Simulation summary

Within Boltzmann equation in r2SCAN, BiGaO3 (space group Pcca) is found to have a share of the lattice thermal conductivity that is tunnelling between modes at 300 K by the Boltzmann equation in r2SCAN of 15.33 %, a ratio of the best direction's lattice thermal conductivity to the worst's at 300 K by the Boltzmann equation in r2SCAN of 2.12, a lattice thermal conductivity in its worst direction at 300 K by the Boltzmann equation in r2SCAN of 1.89 W/(m K), a mean width of the phonons, as a share of their frequency, at 300 K by the Boltzmann equation in r2SCAN of 2.80 % and a mean lattice thermal conductivity at 300 K by the Boltzmann equation in r2SCAN of 3.02 W/(m K).
BaSrPb₂O₆ (space group Pmc2₁, orthorhombic) was studied in hybrid DFT (HSE06), where its computed least direct gap equals 1.09 eV.
Within hybrid DFT (HSE06), Cd₂Zn₂SeS₃ (space group C2, monoclinic) is found to have a computed band gap of 2.41 eV.
Sc₅Ge₃ (space group P6₃/mcm, hexagonal) was studied in time-dependent r2SCAN, where its main peak of electron energy loss by TDDFT equals 15.9 eV.
Within DFT (r2SCAN), Ca₂BiMnO₆ (space group P2₁/c, monoclinic) is found to have a formation energy of -2.25 eV/atom.
Within DFT (r2SCAN), Sc₄HfN₄ (space group I4/m, tetragonal) is found to have a net magnetic moment of 0.00 μB/atom.
Within HSE06+D3, SbSeBr (antimony selenide bromide) (space group Pnma, orthorhombic) is found to have a net magnetic moment of 0.00 μB/atom.
SmAuAs₂ (space group Pnma, orthorhombic) was studied in isotropic Eliashberg theory in r2SCAN, where its superconducting temperature by isotropic Eliashberg theory equals 0.0 K.
BaTi₅O₁₁ (barium pentatitanate) (space group P2₁/c, monoclinic) was studied in DFT (r2SCAN), where its bulk modulus equals 140 GPa.
Within Boltzmann equation in the hybrid HSE06, In₂AlN₃ (space group Cmc2₁, orthorhombic) is found to have a share of the lattice thermal conductivity that is tunnelling between modes at 300 K by the Boltzmann equation in HSE06 of 0.16 %, a ratio of the best direction's lattice thermal conductivity to the worst's at 300 K by the Boltzmann equation in HSE06 of 1.18, a lattice thermal conductivity in its worst direction at 300 K by the Boltzmann equation in HSE06 of 47.77 W/(m K), a mean width of the phonons, as a share of their frequency, at 300 K by the Boltzmann equation in HSE06 of 0.36 % and a mean lattice thermal conductivity in HSE06 at 300 K of 52.8 W/(m K).
Within DFT (r2SCAN), Cu₈GeS₆ (space group Pna2₁, orthorhombic) is found to have a net magnetic moment of 0.00 μB/atom.
Within DFT (r2SCAN), the Sc₃HfSi₈(1 1 3) surface (space group Pmm2, orthorhombic) is found to have a surface energy of 1.47 J/m2.
In the lab, Li5Sn2 (R-3m) shows a volume of 18.37 Å³/atom (diffraction). Within r2SCAN+rVV10, Li₅Sn₂ (space group R-3m, rhombohedral) is found to have a volume of 17.9 Å³/atom.
Ag2CdSiTe3Se (space group Cm) was studied in a fit to the RPA's screening (on r2SCAN's bands), where its inverse range of the screening equals 1.17 Å⁻¹.
Within DFT (r2SCAN), Sn2MoO6 (space group P42/mnm) is found to have a free path beyond which half of the heat is carried at 300 K by the Boltzmann equation in r2SCAN of 36.5 nm and a share of the heat-carrying phonons' scattering that is by four-phonon collisions at 300 K by the Boltzmann equation in r2SCAN of 2.6 %.
ThNBr (space group P4/nmm) was studied in DFT (r2SCAN), where its volume equals 22.5 Å³/atom.
Within DFT (r2SCAN), CaGa₄ (space group I4/mmm, tetragonal) is found to have a net magnetic moment of 0.00 μB/atom.
the Y₃As₂S(1 0 3) surface (space group Immm, orthorhombic) was studied in r2SCAN+rVV10, where its surface energy equals 0.88 J/m2.
Within Meep, on r2SCAN with the gap of HSE06, rhombohedral sodium metaniobate (space group R3c, rhombohedral) is found to have an efficiency of a flat lens's zone at 532 nm of 38.4 %.
Ba₃Ta₂O₇ (space group I4/mmm, tetragonal) was studied in DFT (r2SCAN), where its bulk modulus equals 148 GPa.
Within Boltzmann equation in r2SCAN, HfSnO₄ (space group P2/c, monoclinic) (temperature: 300, grain: 20) is found to have a mean lattice thermal conductivity at 300 K by the Boltzmann equation in r2SCAN of 16.00 W/(m K), a lattice thermal conductivity in its worst direction at 300 K by the Boltzmann equation in r2SCAN of 13.01 W/(m K), a ratio of the best direction's lattice thermal conductivity to the worst's at 300 K by the Boltzmann equation in r2SCAN of 1.39, a mean width of the phonons, as a share of their frequency, at 300 K by the Boltzmann equation in r2SCAN of 1.07 %, a share of the lattice thermal conductivity that is tunnelling between modes at 300 K by the Boltzmann equation in r2SCAN of 1.96 % and a mean lattice thermal conductivity in r2SCAN at 300 K in grains of 20 nm of 5.32 W/(m K).
As measured, ZrW2O8 (P213) has a band gap of 4.0 eV and a density of 5.072 g/cm³. Within r2SCANh, cubic zirconium tungstate (space group P2₁3, cubic) is found to have a computed least direct gap of 5.12 eV, a density of 5.02 g/cm³ and an energy above competing phases of 45 meV/atom.
brannerite-type magnesium metavanadate (temperature: 300) was studied in DFT (r2SCAN), where its lattice thermal conductivity along c at 300 K by the Boltzmann equation in r2SCAN equals 4.49 W/(m K).
Within phonons at Γ and the response to a field (r2SCAN+rVV10), Ga₂SbSe₄ (space group P4/nnc, tetragonal) is found to have a static permittivity, as AMSET was given it of 21.1 and a polar phonon's effective energy of 22 meV.